{"formula": "α-lithia", "case": "pressurized to 10 GPa", "xc": "GLLB-SC", "orientationally averaged effective hole mass (harmonic average) [mₑ]": 1.629}
{"formula": "ZnO (zinc(II) oxide)", "case": "(0001)-plane biaxial strain: +0.75%", "xc": "DFT-LDA", "orientationally averaged effective hole mass (harmonic average) [mₑ]": 0.500, "energy relative to the unstrained structure [meV atom⁻¹]": 0.844, "⟨σ∥⟩ (tension positive) [GPa]": 1.611, "lab value": "unstrained ZnO (wurtzite, P63mc): hole mass 0.59 m_e"}
{"formula": "NaNGeO", "sg": "R3m, rhombohedral", "xc": "revPBE", "orientationally averaged effective hole mass (harmonic average) [mₑ]": 1.635}
{"formula": "NaCl-type barium monotelluride", "case": "-0.75% uniaxial strain parallel to [110]", "xc": "PBE+D3(BJ)", "orientationally averaged effective hole mass (harmonic average) [mₑ]": 0.385, "energy relative to the unstrained structure [meV atom⁻¹]": 0.264, "uniaxial stress (tension positive) [GPa]": -0.254}
{"formula": "Na7LiSe4", "sg": "P-43m", "xc": "DFT (PBEsol)", "remark": "doubtful", "orientationally averaged effective hole mass (harmonic average) [mₑ]": 0.734}
{"formula": "2H-NbLiS2", "case": "pressurized to 3 GPa", "xc": "TASK", "orientationally averaged effective hole mass (harmonic average) [mₑ]": 0.505}
{"formula": "3C-carborundum", "case": "ε_biax = +4.5% in the (110) plane, all other strains zero", "xc": "DFT (PBE)", "orientationally averaged effective hole mass (harmonic average) [mₑ]": 0.488, "lab value": "unstrained SiC (3C, F-43m): hole mass 0.45 m_e"}
{"formula": "InScY2N4", "sg": "P4mm, tetragonal", "xc": "DFT (PBEsol)", "orientationally averaged effective hole mass (harmonic average) [mₑ]": 0.365, "polycrystalline shear modulus in the Voigt-Reuss-Hill approximation [GPa]": 88.95, "Hill-averaged Young's modulus [GPa]": 228.3, "elastic constant C11 [GPa]": 336.0, "elastic constant C12 [GPa]": 76.55}
{"formula": "Ag2PtCl6 (silver chloroplatinate)", "sg": "Fm-3m, cubic", "xc": "DFT (PBEsol)", "orientationally averaged effective hole mass (harmonic average) [mₑ]": 1.587}
{"formula": "AlN (aluminium nitride)", "case": "pressurized to 4.5 GPa", "xc": "DFT (PBEsol)", "orientationally averaged effective hole mass (harmonic average) [mₑ]": 0.662, "polycrystalline shear modulus in the Voigt-Reuss-Hill approximation [GPa]": 119.5, "Hill-averaged Young's modulus [GPa]": 303.5, "elastic constant C11 [GPa]": 398.4, "elastic constant C12 [GPa]": 155.9, "lab value": "AlN (P63mc) at ambient pressure: shear modulus 137 GPa (ceramic, 298 K, hot-pressed), Young's modulus 330 GPa (commercial ceramic), C12 148.5 GPa (single crystal, 300 K); AlN (hexagonal, P63mc) at ambient pressure: C11 390 GPa (single crystal, extracted by fitting measured SAW data, surface acoustic wave velocities)"}
{"formula": "HAlO2", "sg": "Pmn2_1, orthorhombic", "case": "(001)-plane biaxial strain: +3%", "xc": "DFT (PBE)", "remark": "doubtful", "orientationally averaged effective hole mass (harmonic average) [mₑ]": 1.850}
{"formula": "cubic tripotassium bismuthide", "case": "pressurized to 1 GPa", "xc": "DFT (PBEsol)", "remark": "doubtful", "orientationally averaged effective hole mass (harmonic average) [mₑ]": 0.232}
{"formula": "cristobalite-type boron orthophosphate", "sg": "I-4, tetragonal", "case": "(001)-plane biaxial strain: +0.5%", "xc": "DFT (PBEsol)", "remark": "doubtful", "orientationally averaged effective hole mass (harmonic average) [mₑ]": 3.662}
{"formula": "B2NP", "sg": "P-4m2", "xc": "DFT (r2SCAN)", "orientationally averaged effective hole mass (harmonic average) [mₑ]": 0.276}
{"formula": "Mg2BaSb2", "sg": "P-3m1, trigonal", "case": "in the BaMg2Bi2 lattice", "xc": "DFT (PBEsol)", "orientationally averaged effective hole mass (harmonic average) [mₑ]": 0.218}
{"formula": "Li2CN2 (lithium carbodiimide)", "sg": "I4/mmm, tetragonal", "case": "ε = +2% along [001], all other strain components zero", "xc": "DFT (PBE)", "orientationally averaged effective hole mass (harmonic average) [mₑ]": 1.202, "energy relative to the unstrained structure [meV atom⁻¹]": 1.563, "uniaxial stress (tension positive) [GPa]": 2.623}